Simulation summary

PBEsol predicts that the (010) face of HfTa2C2 [Immm] has a WF of 3.96 eV.
r²SCAN gives the (100) face of Er2Zr3Sn4 [P21/c] a WF of 4.56 eV.
When Cr (Im-3m) is measured, the work function is 4.5 eV. r²SCAN predicts that the (110) face of bcc Cr has a WF of 4.66 eV.
r²SCAN predicts that the (331) face of TiNbRe2 [Fm-3m] has a WF of 4.32 eV.